Simulation summary

Task: estimate the WC result for cubic ordered HgSe0.25S0.75 [#215].
Answer: volume 27 Å³/atom

Task: estimate the PET-OMAD-S (machine-learned potential) result for cubic intermetallic CdAu3 [#221].
Answer: volume 17 Å³/atom
Experimentally, CdAu3 (P4/mmm) has a volume of 17.46 Å³/atom (diffraction).

Q: What does DFT (LDA) give for C15 Rh2Y?
A: The volume is 17 Å³/atom.
Experiment gives it a volume of 17.49 Å³/atom (diffraction).

Task: estimate the DFT-r2SCAN result for trigonal B2NP [#156] (under an applied pressure of 1.5 GPa).
Answer: volume 9 Å³/atom

Q: What does vdW-DF-cx give for cubic zirconium platinum silicide (ZrPtSi) [#216]?
A: The volume is 19 Å³/atom.
In the lab, ZrPtSi (Pnma) shows a volume of 16.17 Å³/atom (295 K, diffraction).

Task: estimate the DFT-PBE result for TaN [P63/mmc].
Answer: volume 11 Å³/atom
Experiment gives it a volume of 9.89 Å³/atom (diffraction).

Q: What does PBE+D4 give for B1 KCl?
A: The volume is 32 Å³/atom.
In experiments on it, the volume is 30.94 Å³/atom (diffraction).

Q: What does DFT-r2SCAN give for orthorhombic intermetallic W2IrPt [#25]?
A: The volume is 15 Å³/atom.